Computed values

According to r2SCANh, Be3ZnSe4 in P-43m, no. 215 has a theoretical smallest direct band-gap energy E_g,dir of 3.69 eV, a theoretical SOC-corrected band gap of 3.55 eV, a mass density of 4.59 g/cc and a formation energy with respect to competing phases of 26 meV per atom.

As measured, Mg3CdTe4 (alloy, F-43m) has a band gap of 2.8 eV (film). According to DFT-HSE06, Mg3CdTe4 in I-42m has a theoretical smallest direct band-gap energy E_g,dir of 2.85 eV.